First-principles data

PBEsol predicts that rock-salt SrO [Fm-3m] (at 9 GPa) has an isotropic shear modulus μ (Hill approximation) of 69.57 GPa, a Young's modulus E in the Hill approximation of 177.8 GPa, an elastic constant C11 of 274.2 GPa, an elastic constant C12 of 62.92 GPa and an elastic constant C44 of 52.26 GPa. Measurements on SrO (Fm-3m) at ambient pressure find a C11 of 170 GPa (298 K). Measurements on SrO (NaCl type, Fm-3m) at ambient pressure find a C44 of 56 GPa (single crystal, 298 K). Measurements on SrO (cubic, Fm-3m) at ambient pressure find a Young's modulus of 143 GPa (293 K, polycrystal average from single-crystal data) and a C12 of 43.5 GPa (single crystal, 300 K). Measurements on SrO (rock salt, Fm-3m) at ambient pressure find a shear modulus of 59.1 GPa (single crystal, 298 K, Hill average from single-crystal constants, ultrasonic pulse).
MACE-MPA-0 (machine-learned potential) predicts that TiLi2Al [Fm-3m] has an isotropic shear modulus μ (Hill approximation) of 52.15 GPa, a Young's modulus E in the Hill approximation of 117.8 GPa, an elastic constant C11 of 92.85 GPa, an elastic constant C12 of 33.15 GPa, an elastic constant C44 of 75.76 GPa and a Poisson's ratio νH in the Hill approximation of 0.130.
PBEsol predicts that cubic boron arsenide (at 5 GPa) has an isotropic shear modulus μ (Hill approximation) of 135.3 GPa, a Young's modulus E in the Hill approximation of 316.3 GPa, an elastic constant C11 of 300.5 GPa, an elastic constant C12 of 88.57 GPa and an elastic constant C44 of 159.3 GPa. Experimentally, BAs (cubic, F-43m) at ambient pressure has a shear modulus of 128 GPa and a Young's modulus of 388 GPa (single crystal). Experimentally, BAs (zinc blende, F-43m) at ambient pressure has a C11 of 285 GPa (single crystal, surface acoustic waves and picosecond ultrasonics), a C12 of 79.5 GPa (single crystal, from C11 and literature bulk modulus) and a C44 of 149 GPa (single crystal, 300 K, picosecond ultrasonics with literature bulk modulus).
PBE gives In2BP3 [I-4m2] an isotropic shear modulus μ (Hill approximation) of 40.05 GPa, a Young's modulus E in the Hill approximation of 102.8 GPa, an elastic constant C11 of 133.4 GPa, an elastic constant C12 of 34.29 GPa and an elastic constant C13 of 58.40 GPa.
PET-OMAD-S (machine-learned potential) predicts that zinc telluride (ZnTe) (at 4.5 GPa) has an isotropic shear modulus μ (Hill approximation) of 22.88 GPa, a Young's modulus E in the Hill approximation of 61.92 GPa, an elastic constant C11 of 88.36 GPa, an elastic constant C12 of 61.11 GPa, an elastic constant C44 of 32.38 GPa and a Poisson's ratio νH in the Hill approximation of 0.353. In experiments on ZnTe (F-43m) at ambient pressure, the shear modulus is 23.5 GPa, the Young's modulus is 61.1 GPa and the Poisson's ratio is 0.3 (isotropic average of measured elastic constants). In experiments on ZnTe (cubic, F-43m) at ambient pressure, the C11 is 71.3 GPa, the C12 is 40.9 GPa and the C44 is 31.1 GPa (single crystal, 298 K).
PBEsol predicts that La4Bi3Sb [Pm-3m] has an isotropic shear modulus μ (Hill approximation) of 28.93 GPa, a Young's modulus E in the Hill approximation of 73.66 GPa, a largest normal-mode wavenumber at the simulation cell's Brillouin-zone center of 125.9 cm⁻¹, an E_mix (ref. LaSb and LaBi, both Fm-3m) of 2.328 meV per atom, a Poisson's ratio νH in the Hill approximation of 0.273 and a longitudinal wave velocity of the polycrystalline aggregate of 3.448 km/s.
PET-OMAD-S (machine-learned potential) gives cubic Laves phase ScAl2 an isotropic shear modulus μ (Hill approximation) of 60.31 GPa, a Young's modulus E in the Hill approximation of 144.7 GPa, an elastic constant C11 of 167.9 GPa, an elastic constant C12 of 36.33 GPa, an elastic constant C44 of 56.89 GPa and a Poisson's ratio νH in the Hill approximation of 0.199.
PET-OMat-S (machine-learned potential) gives BeZnS2 [P-4m2] an isotropic shear modulus μ (Hill approximation) of 45.45 GPa, a Young's modulus E in the Hill approximation of 114.6 GPa, an elastic constant C11 of 146.7 GPa, an elastic constant C12 of 30.16 GPa, an elastic constant C13 of 60.00 GPa and an elastic constant C33 of 125.1 GPa.
PBEsol predicts that B20 CoSi [P213] has an isotropic shear modulus μ (Hill approximation) of 128.0 GPa, a Young's modulus E in the Hill approximation of 326.4 GPa, an elastic constant C11 of 407.9 GPa, an elastic constant C12 of 159.1 GPa, an elastic constant C44 of 130.4 GPa and a Poisson's ratio νH in the Hill approximation of 0.275. When it is measured, the C11 is 345.3 GPa (single crystal, 300 K), the C12 is 131.3 GPa (single crystal, 300 K) and the C44 is 115.9 GPa (single crystal, 300 K).
PET-OMAD-S (machine-learned potential) gives breithauptite (nickel antimonide) an isotropic shear modulus μ (Hill approximation) of 53.09 GPa, a Young's modulus E in the Hill approximation of 137.8 GPa, an elastic constant C11 of 174.6 GPa, an elastic constant C12 of 74.92 GPa, an elastic constant C13 of 87.91 GPa and an elastic constant C33 of 173.8 GPa.
PET-OMAD-S (machine-learned potential) predicts that dimanganese boride (Mn2B) [I4/mcm] has an isotropic shear modulus μ (Hill approximation) of 167.8 GPa, a Young's modulus E in the Hill approximation of 425.4 GPa, an elastic constant C11 of 515.3 GPa, an elastic constant C12 of 192.9 GPa, an elastic constant C13 of 207.9 GPa and an elastic constant C33 of 496.9 GPa.
PET-OMat-S (machine-learned potential) predicts that TiVMoC2 [R3m] has an isotropic shear modulus μ (Hill approximation) of 117.2 GPa, a Young's modulus E in the Hill approximation of 299.6 GPa, an elastic constant C11 of 427.4 GPa, an elastic constant C12 of 112.5 GPa, an elastic constant C13 of 139.3 GPa and an elastic constant C33 of 391.1 GPa.
PET-OMAD-S (machine-learned potential) predicts that AgPb3 [Pm-3m] has an isotropic shear modulus μ (Hill approximation) of 7.81 GPa, a Young's modulus E in the Hill approximation of 22.21 GPa, a largest normal-mode wavenumber at the simulation cell's Brillouin-zone center of 76.67 cm⁻¹, a Poisson's ratio νH in the Hill approximation of 0.421, a longitudinal wave velocity of the polycrystalline aggregate of 2.253 km/s and a polycrystalline transverse sound velocity of 0.831 km/s.
PBEsol gives rhombohedral germanium telluride (-1% (0001) biaxial strain) an isotropic shear modulus μ (Hill approximation) of 34.85 GPa, a Young's modulus E in the Hill approximation of 83.38 GPa, an elastic constant C11 of 110.7 GPa, an elastic constant C12 of 21.74 GPa and an elastic constant C13 of 26.92 GPa. Experiment gives unstrained GeTe (R3m) a shear modulus of 23.4 GPa (ultrasonic pulse-echo time of flight) and a Young's modulus of 50.9 GPa (resonant ultrasound spectroscopy at room temperature).
PET-MAD-S 1.6 (machine-learned potential) gives Sc4Cu3Au [Im-3m] an isotropic shear modulus μ (Hill approximation) of 40.95 GPa, a Young's modulus E in the Hill approximation of 106.0 GPa, a largest normal-mode wavenumber at the simulation cell's Brillouin-zone center of 242.7 cm⁻¹, a Poisson's ratio νH in the Hill approximation of 0.295, a longitudinal wave velocity of the polycrystalline aggregate of 4.609 km/s and a polycrystalline transverse sound velocity of 2.486 km/s.
PET-OMAD-S (machine-learned potential) predicts that Mg3Sb2 [P-3m1] has an isotropic shear modulus μ (Hill approximation) of 19.36 GPa, a Young's modulus E in the Hill approximation of 50.85 GPa, an elastic constant C11 of 77.76 GPa, an elastic constant C12 of 40.66 GPa, an elastic constant C13 of 24.52 GPa and an elastic constant C33 of 75.05 GPa. Experimentally, Mg3Sb2 (P-3m1) has a shear modulus of 15.7 GPa (resonant ultrasound spectroscopy) and a Young's modulus of 41 GPa (approximate value).
PET-OMAD-S (machine-learned potential) predicts that LiRuIn2 [Fm-3m] has an isotropic shear modulus μ (Hill approximation) of 43.12 GPa, a Young's modulus E in the Hill approximation of 113.7 GPa, an elastic constant C11 of 130.4 GPa, an elastic constant C12 of 90.80 GPa, an elastic constant C44 of 72.10 GPa and a Poisson's ratio νH in the Hill approximation of 0.318.
PET-OMAD-S (machine-learned potential) predicts that CdZn2Se2Te [P3m1] has an isotropic shear modulus μ (Hill approximation) of 20.51 GPa, a Young's modulus E in the Hill approximation of 54.46 GPa, an elastic constant C11 of 84.17 GPa, an elastic constant C12 of 37.77 GPa, an elastic constant C13 of 33.82 GPa and an elastic constant C33 of 95.55 GPa.
PET-OMAD-S (machine-learned potential) gives zircon-type hafnium silicate an isotropic shear modulus μ (Hill approximation) of 107.6 GPa, a Young's modulus E in the Hill approximation of 278.0 GPa, an elastic constant C11 of 418.2 GPa, an elastic constant C12 of 63.46 GPa, an elastic constant C13 of 147.3 GPa and an elastic constant C33 of 471.9 GPa. Experiment gives HfSiO4 (I41/amd) a Young's modulus of 297 GPa (powder, nanoindentation).
PBEsol predicts that BaCl2 [Fm-3m] (on the lattice of SrCl2) has an isotropic shear modulus μ (Hill approximation) of 14.37 GPa, a Young's modulus E in the Hill approximation of 40.06 GPa, an elastic constant C11 of 88.35 GPa, an elastic constant C12 of 50.40 GPa and an elastic constant C44 of 11.92 GPa.
PBEsol gives LiTlSe2 [I-42d] an isotropic shear modulus μ (Hill approximation) of 11.29 GPa, a Young's modulus E in the Hill approximation of 30.16 GPa, an elastic constant C11 of 36.71 GPa, an elastic constant C12 of 24.97 GPa and an elastic constant C13 of 27.24 GPa.
PBEsol gives MgCdSe2 [P-4m2] an isotropic shear modulus μ (Hill approximation) of 15.02 GPa, a Young's modulus E in the Hill approximation of 40.94 GPa, an elastic constant C11 of 75.74 GPa, an elastic constant C12 of 31.53 GPa and an elastic constant C13 of 43.93 GPa.
PET-OMAD-S (machine-learned potential) gives chromatite (calcium chromate) an isotropic shear modulus μ (Hill approximation) of 31.31 GPa, a Young's modulus E in the Hill approximation of 82.46 GPa, an elastic constant C11 of 138.1 GPa, an elastic constant C12 of 23.93 GPa, an elastic constant C13 of 45.46 GPa and an elastic constant C33 of 181.6 GPa.
PBEsol gives cristobalite-type BPO4 [I-4] (+1% biaxial strain in the (110) plane) an isotropic shear modulus μ (Hill approximation) of 59.69 GPa, a Young's modulus E in the Hill approximation of 130.8 GPa, a strain energy of 1.001 meV per atom, a half-trace of the in-plane stress tensor (compression negative) of 1.653 GPa and a Poisson's ratio νH in the Hill approximation of 0.096.
PET-OMAD-S (machine-learned potential) predicts that B1 lanthanum monotelluride has an isotropic shear modulus μ (Hill approximation) of 14.88 GPa, a Young's modulus E in the Hill approximation of 41.97 GPa, an elastic constant C11 of 164.5 GPa, an elastic constant C12 of 35.17 GPa, an elastic constant C44 of 1.74 GPa and a Poisson's ratio νH in the Hill approximation of 0.411.
PBEsol gives beta-lithium antimonide an isotropic shear modulus μ (Hill approximation) of 27.93 GPa, a Young's modulus E in the Hill approximation of 65.80 GPa, an elastic constant C11 of 49.06 GPa, an elastic constant C12 of 26.57 GPa and an elastic constant C44 of 50.48 GPa.
PBEsol predicts that c-boron nitride (at 20 GPa) has an isotropic shear modulus μ (Hill approximation) of 421.6 GPa, a Young's modulus E in the Hill approximation of 967.8 GPa, an elastic constant C11 of 881.6 GPa, an elastic constant C12 of 246.0 GPa and an elastic constant C44 of 509.4 GPa. Experimentally, BN (cubic (c-BN), F-43m) at ambient pressure has a shear modulus of 405 GPa, a C11 of 820 GPa and a C12 of 190 GPa. Experimentally, BN (cubic, F-43m) at ambient pressure has a Young's modulus of 890 GPa and a C44 of 480 GPa.
PBEsol predicts that AuCu3-type lanthanum tristannide has an isotropic shear modulus μ (Hill approximation) of 32.80 GPa, a Young's modulus E in the Hill approximation of 83.99 GPa, an elastic constant C11 of 93.92 GPa, an elastic constant C12 of 48.59 GPa, an elastic constant C44 of 42.03 GPa and a Poisson's ratio νH in the Hill approximation of 0.280. When it is measured, the Young's modulus is 64 GPa (nanoindentation), the C11 is 70.5 GPa (295 K, inelastic neutron scattering), the C12 is 42 GPa (295 K, inelastic neutron scattering) and the C44 is 33.5 GPa (295 K, inelastic neutron scattering).
PBEsol predicts that CsRbPdC2 [P3m1] has an isotropic shear modulus μ (Hill approximation) of 13.53 GPa, a Young's modulus E in the Hill approximation of 35.81 GPa, a largest normal-mode wavenumber at the simulation cell's Brillouin-zone center of 1828 cm⁻¹, an E_mix (ref. Rb2PdC2 and Cs2PdC2, both P-3m1) of 5.988 meV per atom and a Poisson's ratio νH in the Hill approximation of 0.323.
PBEsol predicts that Al2BAs3 [P3m1] has an isotropic shear modulus μ (Hill approximation) of 47.03 GPa, a Young's modulus E in the Hill approximation of 118.5 GPa, an elastic constant C11 of 142.3 GPa, an elastic constant C12 of 45.00 GPa and an elastic constant C13 of 44.36 GPa.
PBEsol predicts that CsK2La3S6 [C2/m] has an isotropic shear modulus μ (Hill approximation) of 22.20 GPa, a Young's modulus E in the Hill approximation of 56.27 GPa, a largest normal-mode wavenumber at the simulation cell's Brillouin-zone center of 247.5 cm⁻¹, an E_mix (ref. KLaS2 and CsLaS2, both R-3m) of 14.61 meV per atom, a Poisson's ratio νH in the Hill approximation of 0.268 and a longitudinal wave velocity of the polycrystalline aggregate of 4.269 km/s.
LAK gives cubic perovskite potassium tantalate an isotropic shear modulus μ (Hill approximation) of 132.5 GPa, a Young's modulus E in the Hill approximation of 327.6 GPa, a Poisson's ratio νH in the Hill approximation of 0.236, a longitudinal wave velocity of the polycrystalline aggregate of 7.464 km/s and a polycrystalline transverse sound velocity of 4.388 km/s. Experiment gives it a shear modulus of 124 GPa, a Young's modulus of 316 GPa and a Poisson's ratio of 0.27.